DFT results

1. alpha-PbO2-type SnO2 in Pbcn: PET-OMat-S (machine-learned potential) G_VRH 77.29 GPa, modulus of elasticity (Hill average) 200.8 GPa, VRH Poisson's ratio 0.299, polycrystalline longitudinal sound velocity 6.325 km s⁻¹, vt (polycrystal) 3.386 km s⁻¹, Debye characteristic temperature from elastic data 486.8 K; vs observed: SnO2 (P42/mnm): shear modulus = 98 GPa (polycrystal, 293 K), Young's modulus = 233 GPa, Poisson's ratio = 0.29 (298 K), Debye temperature = 555 K (single crystal, from elastic constants, from ultrasonic elastic constants); SnO2 (rutile, P42/mnm): longitudinal speed of sound = 7.02 km/s, transverse speed of sound = 3.84 km/s
2. LaGe2 in I4/mmm: DFT (r2SCAN) formation energy from the elements -0.51 eV atom⁻¹
3. Mo4FeS8 in F-43m, no. 216: DFT-PBEsol formation energy from the elements -0.75 eV atom⁻¹
4. NbWAlC in P-6m2, at 8 GPa: DFT-PBEsol cell volume per atom 13.2 A^3/atom
5. Rb5AgSe3 in P-62m, no. 189: PET-MAD-S 1.6 (machine-learned potential) stiffness matrix element C11 24.03 GPa, stiffness matrix element C12 20.57 GPa, stiffness matrix element C13 -0.13 GPa, stiffness matrix element C33 16.72 GPa, stiffness matrix element C44 -2.51 GPa
6. CsSnI2Br in P4/mmm, no. 123, +2.4% biaxial strain parallel to (001), zero out-of-plane strain: DFT (LDA) average in-plane normal stress (+ tensile, − compressive) 1.172 GPa
7. chalcopyrite CuAlSe2 in I-42d: DFT (r2SCAN) cell volume per atom 21.6 A^3/atom; vs observed: volume = 21.54 Å³/atom (diffraction)
8. CoCu in R-3m, no. 166: SevenNet-0 (machine-learned potential) formation energy from the elements 0.13 eV atom⁻¹
9. Cs2Cu2TiSe4 in P42/mcm, no. 132, at 2 GPa: DFT (r2SCAN) (remark: doubtful) hole conductivity effective mass (directional harmonic mean) 1.710 m_e
10. InGa3Sb4 in R3m, at 8 GPa: PET-OMat-S (machine-learned potential) cell volume per atom 27.5 A^3/atom
11. CoNi3Si8 in Pmmm, no. 47, (001) in-plane biaxial strain of +0.75%: GFN1-xTB (tight binding) strain energy 0.490 meV atom⁻¹, average in-plane normal stress (+ tensile, − compressive) 0.864 GPa
12. Mg2Mn3O8 in C2/m, no. 12: DFT-PBEsol maximum local spin moment 2.411 μB
13. Si3CO8 in C2, no. 5: DFT-PBE vt (polycrystal) 4.474 km s⁻¹, Debye characteristic temperature from elastic data 626.5 K
14. 1T-TaS2: LDA+SOC density of electronic states g(E) within roughly 0.2 eV on either side of the Fermi level 0.489 states/eV per atom, mean magnitude of the group velocity on the Fermi surface 5.380 10⁵ m/s
15. BaAg2S2 in P-3m1, no. 164: DFT-PBE effective mass of electrons 0.16 m_e
16. ordered ZrNiGe0.25Si0.75 in Pm, no. 6: DFT-PBEsol formation energy from the elements -0.95 eV atom⁻¹